Computed values

Ge3 Sn1 in P3m1 / PET-OMat-S (machine-learned potential) / volume 27.1 Å³/atom
CuInSnO4 (copper indium tin oxide) in Imma / DFT-LDA / volume 12.4 Å³/atom
O6 Si2 Sn1 in C2 / MACE-MPA-0 (machine-learned potential) / volume 14.9 Å³/atom
PdPtGeSi in Pm / PET-MAD-S 1.6 (machine-learned potential) / volume 15.6 Å³/atom
Ga7AlP3As5 in Pm / GGA-PBEsol / volume 21.7 Å³/atom
cubic cesium lead bromide / r2SCAN+D3(BJ) / volume 41.3 Å³/atom; vs measured: volume = 40.45 Å³/atom (diffraction)
As3 Ga5 In1 P3 in Pm / PET-OMat-S (machine-learned potential) / volume 23.2 Å³/atom
As1 Ga4 P1 Sb2 in Cm / GGA-PBEsol / volume 24.7 Å³/atom
copper indium oxide in P3m1 / MACE-MPA-0 (machine-learned potential) / volume 14.5 Å³/atom; vs measured: CuInO2 (R-3m): volume = 13.60 Å³/atom (diffraction)
Sc2InCu3O6 (scandium indium copper oxide) in C2/m / r2SCAN meta-GGA / volume 13.1 Å³/atom
rutile VO2 in P42/mnm / GGA-PBEsol (remark: doubtful) / volume 9.5 Å³/atom; vs measured: volume = 9.77 Å³/atom (diffraction)
Ba2HfO4 (barium hafnium oxide) in I4/mmm / SevenNet-l3i5 (machine-learned potential) / volume 17.1 Å³/atom